Mg2Zn2HfSnO8 (C2/m); HSE12; effective mass of electrons 0.33 m0
Li3AgCl4 (I-42m); PBEsol+D3; mean atomic volume 21 A^3/atom
Ti2CuPd5 (I4/mmm), (001) plane strained biaxially by -2.4%; r²SCAN (remark: without LO-TO splitting); highest-frequency Γ mode without LO–TO splitting 257 cm⁻¹
ScSb2Se2S2Br (C2/m); PBEsol; low-frequency dielectric constant 43
Sr2LaFeO6 (Fm-3m); LAK (remark: not the ground state); magnetic moment per atom 0.3 μB/atom
Sr8RuIr3 (Pm-3m), under uniaxial strain of +2% in the [111] direction, other dimensions fixed; LDA; computed band gap 0.0 eV
BaPtZn2Ga (I4mm); PET-OMat-S (machine-learned potential); incompressibility 55 GPa
Mg2Rh4AlSi (P4/mmm); r²SCAN; phonon-limited in-plane resistivity ρ_ab at 300 K 3.291 μΩ cm; c-axis resistivity due to electron-phonon scattering at 300 K 3.525 μΩ cm; electron-phonon coupling constant λ 0.066; conduction-electron mean free path at 300 K 61.42 nm
potassium tetrabromopalladate (K2PdBr4) (I4/mmm); SCAN; computed lowest direct bandgap 1.621 eV [experimental value: K2PdBr4 (P4/mmm): optical gap = 1.82 eV (single crystal, 8 K, optical absorption)]
CoFe7 (Fm-3m); r²SCAN (remark: doubtful); magnetic moment per atom 2.7 μB/atom
TiCrNiAl (F-43m); r²SCAN; formation energy from the elements -0.3 eV per atom
PbLa2SnO6 (R3); PBEsol; lowest optical phonon frequency at Γ (imaginary shown as negative) 84.15 cm⁻¹; average high-frequency dielectric constant 5.229; orientationally averaged refractive index in the long-wavelength limit 2.287; birefringence n_∥ − n_⊥ relative to the optic axis -0.054
MgSc3Ir2 (P4/mmm); PBEsol; mean atomic volume 19 A^3/atom
MgZr2Zn (P4mm); vdW-DF2; mean atomic volume 22 A^3/atom
Mg2Sc6BO (Fm-3m); PBEsol (remark: doubtful); electron-phonon coupling constant λ 0.648; conduction-electron mean free path at 300 K 1.543 nm
AsSbSeTe2 (C2/m); r2SCAN+D3(BJ); mass density 6.135 g/cm³; average nearest-neighbor distance 2.821 Å; unit cell dimension a 20.16 Å; unit-cell parameter b 4.075 Å; lattice parameter c 7.050 Å; ∠(a, c) of the conventional cell 97.04 deg
H4NF (P63mc), at 3 GPa; HSE06; computed band gap 8.1 eV
ordered ZnS0.75Te0.25 (P-4m2); HSE06; computed lowest direct bandgap 2.193 eV
orthorhombic tungsten monoboride; r²SCAN; unit cell dimension a 3.162 Å; unit-cell parameter b 8.458 Å; lattice parameter c 3.095 Å; mass density 15.62 g/cm³; average nearest-neighbor distance 2.092 Å; shortest W–neighbor distance in the first coordination shell 2.322 Å [experimental value: a = 3.135, b = 8.454, c = 3.066 Å (on the paper's own axes), density = 15.73 g/cm³ (orthorhombic high-temperature form)]
WIr2Si2 (P-3m1); LDA; mean atomic volume 14 A^3/atom
Cu2SnBr6 (R-3); DD-RSH-CAM; computed band gap 2.7 eV
NbNi2 (Fmmm); PBEsol+DMFT; maximum PM-phase persistent d-shell moment 0.056 Bohr magnetons; maximum equal-time d-shell moment 1.746 Bohr magnetons; QP mass enhancement 1.244
cesium tellurate (Cs2TeO4) (I4/mmm); LAK; directional harmonic mean hole mass ⟨1/m_h*⟩⁻¹ 1.710 m0
Nb6VAl (Pm-3); r²SCAN; mass density 7.637 g/cm³; average nearest-neighbor distance 2.623 Å; unit cell dimension a 5.170 Å; average V-site bond length (12 nearest neighbors) 2.879 Å
ZrAl2Ge (I4/mmm); PET-OMAD-S (machine-learned potential); elastic stiffness c44 59.56 GPa; ν_VRH 0.234; longitudinal acoustic velocity (polycrystalline average) 6.077 km s⁻¹; transverse elastic wave velocity in the polycrystal 3.580 km s⁻¹; Θ_D (elastic) 458.8 K
Lu4Pd3PtP4 (Fmm2); PBEsol; incompressibility 133 GPa
VF2Cl2 (P2/c), at 3 GPa; HSE06+D3(BJ); largest on-site spin moment 1.024 Bohr magnetons
TiRu2RhAl2 (Cmmm); r²SCAN; unit cell dimension a 4.276 Å; unit-cell parameter b 12.61 Å; lattice parameter c 3.036 Å; mass density 8.256 g/cm³; average nearest-neighbor distance 2.589 Å
Cd2Hg3S3Se2 (Imm2), +1.2% biaxial strain in the (001) plane; r²SCAN (remark: without LO-TO splitting); highest-frequency Γ mode without LO–TO splitting 259 cm⁻¹
CsRb2TaSe4 (I-42m); r2SCANh; computed band gap 3.0 eV
CdTl2Cl2 (I4/mmm); r²SCAN; mean atomic volume 36 A^3/atom
Cs3Br2Cl (Cmcm); mBEEF; effective mass of electrons 0.44 m0